First-principles data

| Formula | Space group | Case | Method | Remark | Result | expt. |
|---|---|---|---|---|---|---|
| Ti5Si4 | Pnma | - | r2SCAN meta-GGA | - | bulk modulus K 150 GPa | - |
| CdTe | Pa-3 | - | r2SCAN+rVV10 | - | magnetic moment per atom 0.00 μB per atom | - |
| cubic PtSbSe(1 0 0) surface | P213, No. 198 | - | RPBE | - | E_ads(C) from RPBE 4.10 eV; RPBE adsorption energy of CH3 0.94 eV; DFT-RPBE adsorption energy of atomic carbon minus that of CH3 3.16 eV | - |
| La4Ni3 | I-43d | face: (1 0 0) | PBEsol, with faces that a learned potential relaxed and DFT didn't | - | nanoparticle formation energy ΔE_f at a size of 5 nm, using slab models relaxed only with a machine-learned interatomic potential -0.026 eV atom⁻¹ | - |
| AgF2 | Cmc21 | - | r2SCAN meta-GGA | the magnetic order is undecided | magnetic moment per atom 0.33 μB per atom | - |
| monoclinic Ga16AlSn7O39F(0 1 0) surface | Pm, No. 6 | - | r2SCAN meta-GGA | - | specific surface energy 1.07 J/m2 | - |
| orthorhombic HfTa2N5 | Cmcm, No. 63 | - | r2SCAN meta-GGA | - | shear modulus G 75 GPa; Young's modulus 202 GPa | - |
| rhombohedral Ni18Ge7Si2 | R3m, No. 160 | - | r2SCAN meta-GGA | - | shear modulus G 38 GPa; Young's modulus 106 GPa | - |
| tetragonal CuMgHgAlTe4 | I-4, No. 82 | - | r2SCAN meta-GGA | - | shear modulus G 19 GPa; Young's modulus 50 GPa | - |
| Bi2Te3 | P63mc | - | r2SCAN+D4 | - | bulk modulus K 27 GPa | Bi2Te3 (R-3m): bulk modulus = 37.4 GPa (at room temperature) |
| triclinic YMo15C8 | P1, No. 1 | - | r2SCAN meta-GGA | - | formation enthalpy -0.12 eV atom⁻¹ | - |
| HfZrO4 | P2/c | - | HSE06 hybrid DFT | - | calculated direct gap E_g^dir 6.13 eV | - |
| tetragonal NaSr5GeSe5 | P-42m, No. 111 | - | HSE06 hybrid DFT | - | calculated energy band gap 0.30 eV | - |
| tetragonal TiFe4Co4 | I4/mmm, No. 139 | - | r2SCAN meta-GGA | - | atomic volume 11.8 Å3/atom | - |
| G-phase Hf6Ni16Ge7 | - | - | r2SCAN meta-GGA | - | magnetic moment per atom 0.00 μB per atom | - |
| hexagonal RbLaO(CO3) | P-6m2, No. 187 | (21-30) surface plane | DFT (PBEsol) | - | specific surface energy 0.50 J/m2 | - |
| orthorhombic TiTc2N4 | Pnnm, No. 58 | - | r2SCAN meta-GGA | - | formation enthalpy -0.53 eV atom⁻¹ | - |
| rhombohedral MgZn4Al6TiO16 | R-3m, No. 166 | neutral v_O defect | r2SCAN meta-GGA | - | vacancy-induced change in total magnetic moment 0.00 μ_B | - |
| orthorhombic La3ThO6I | Cmcm, No. 63 | - | r2SCAN meta-GGA | - | volumetric mass density 6.24 g/cm^3; cohesive energy of the solid 6.89 eV atom⁻¹ | - |
| ZrWMoO8 | P21 | - | HSE06 hybrid DFT | - | calculated direct gap E_g^dir 2.75 eV | - |
| hexagonal Ti4Ta2Sn3C4 | P-6m2, No. 187 | - | DFT-LDA | - | bulk modulus K 172 GPa | - |
| orthorhombic Sc4GeSi2Te | Cmcm, No. 63 | - | r2SCAN+rVV10 | - | atomic volume 20.0 Å3/atom | - |
| tetragonal Nb2FeB2 | P4/mbm, No. 127 | - | r2SCAN meta-GGA | - | magnetic moment per atom 0.00 μB per atom | - |
| antifluorite copper(I) selenide | - | - | r2SCAN meta-GGA | - | magnetic moment per atom 0.00 μB per atom | - |